First-principles data

Within DFT (r2SCAN), Sr2BiSbV2O10 [P1, no. 1] is found to have a formation energy per atom of -2.57 eV/atom.
Within r2SCAN+SOC, Pd2Cu [I4/mmm, no. 139] (remark: doubtful: it includes the strain energy of another functional's geometry) is found to have a formation energy per atom of -0.08 eV/atom.
Within DFT (r2SCAN), Sb2O3 [Pccn, no. 56] is found to have a formation energy per atom of -1.47 eV/atom. When it is measured, the formation enthalpy is -708.7 kJ/mol, or -1.469 eV/atom (298 K, assessed thermochemical value).
ordered PdSe0.25S1.75 [P3m1, no. 156] was studied in rVV10, where its formation energy per atom equals -0.30 eV/atom.
HfTi4W [Cmmm] was studied in WC, where its formation energy per atom equals 0.04 eV/atom.
ordered Ba0.75Sr0.25SbH [P1, no. 1] was studied in DFT-PBEsol, where its formation energy per atom equals -0.66 eV/atom.
Within DFT (r2SCAN), ordered Hf0.75Zr0.25Fe [P4/mmm, no. 123] is found to have a formation energy per atom of -0.09 eV/atom.
Within MACE-MPA-0 (machine-learned potential), tialite (Al2TiO5) is found to have a formation energy per atom of -3.18 eV/atom. Measurements on Al2TiO5 (Cmcm) find a formation enthalpy of -2625.5 kJ/mol (298 K).
Within DFT-PBEsol, Zr6RuInSi [P-6] is found to have a formation energy per atom of -0.48 eV/atom.
triclinic CaGe2O5 was studied in MACE-MPA-0 (machine-learned potential) (remark: doubtful), where its formation energy per atom equals -2.24 eV/atom.
Within DFT (r2SCAN), Sc4AsTeSe3 [Cm, no. 8] is found to have a formation energy per atom of -1.70 eV/atom.
Ba2GeO4 [Ama2, no. 40] was studied in hybrid DFT (HSE06), where its formation energy per atom equals -2.55 eV/atom.
Ca2Ni2Ge [C2/c, no. 15] was studied in DFT (LDA) (remark: doubtful: it includes the strain energy of another functional's geometry), where its formation energy per atom equals -0.46 eV/atom.
CsAc2F7 [Cmmm, no. 65] was studied in PET-MAD-S 1.6 (machine-learned potential), where its formation energy per atom equals -4.15 eV/atom.
Within r2SCAN+SOC, CaAuGa [C2/m, no. 12] (remark: doubtful: it includes the strain energy of another functional's geometry) is found to have a formation energy per atom of -0.76 eV/atom.
GaAl2N2P [P3m1, no. 156] was studied in hybrid DFT (HSE06), where its formation energy per atom equals -0.72 eV/atom.
TiSnSe4 [C2/m] was studied in TM (remark: doubtful: it includes the strain energy of another functional's geometry), where its formation energy per atom equals -0.73 eV/atom.
V3C [Cmcm, no. 63] was studied in optPBE-vdW (remark: doubtful: it includes the strain energy of another functional's geometry), where its formation energy per atom equals -0.37 eV/atom.
Sc8Ir2Cu3AuIn2 [Pm] was studied in DFT (r2SCAN), where its formation energy per atom equals -0.65 eV/atom.
Within MACE-MPA-0 (machine-learned potential), PbGe11O16 [C222, no. 21] is found to have a formation energy per atom of -1.41 eV/atom.
Within hybrid DFT (HSE06), Sr2Ni3RuGe4 [C222, no. 21] is found to have a formation energy per atom of -0.52 eV/atom.
Zr2CuZn6 [P-3m1, no. 164] was studied in BEEF-vdW (remark: doubtful: it includes the strain energy of another functional's geometry), where its formation energy per atom equals -0.17 eV/atom.
Pd5CuGa6 [Cmmm, no. 65] was studied in DFT (r2SCAN), where its formation energy per atom equals -0.47 eV/atom.
BaSn2Te3 [P-1, no. 2] was studied in PET-OMAD-S (machine-learned potential), where its formation energy per atom equals -0.73 eV/atom.
gamma-WO3 was studied in r2SCAN+rVV10, where its formation energy per atom equals -2.33 eV/atom. As measured, it has a formation enthalpy of -200.84 kcal/mol (298 K, yellow form).
Pd12Al3Cd [Im-3m, no. 229] was studied in LAK (remark: doubtful: it includes the strain energy of another functional's geometry), where its formation energy per atom equals -0.40 eV/atom.
MoRhPt [I4mm] was studied in DFT-PBEsol, where its formation energy per atom equals -0.28 eV/atom.
Within r2SCAN+SOC, BaCuBiTe3 [P21/m] (remark: doubtful: it includes the strain energy of another functional's geometry) is found to have a formation energy per atom of -0.77 eV/atom.
Within DFT (LDA), Cs2Sr4BiSbO10 [C2/m] (remark: doubtful: it includes the strain energy of another functional's geometry) is found to have a formation energy per atom of -2.36 eV/atom.
ordered BaCoSi0.75Ge0.25 [I4mm, no. 107] was studied in SevenNet-l3i5 (machine-learned potential) (remark: doubtful: it relaxed to a cell whose proportions differ from the given one's by over 8%), where its formation energy per atom equals -0.50 eV/atom.
EuOBr [P4/nmm, no. 129] was studied in hybrid DFT (HSE06) (remark: doubtful: it includes the strain energy of another functional's geometry), where its formation energy per atom equals -2.59 eV/atom.
ordered Hf2CoNiSi0.5Ge3.5 [Cm, no. 8] was studied in hybrid DFT (HSE06), where its formation energy per atom equals -0.37 eV/atom.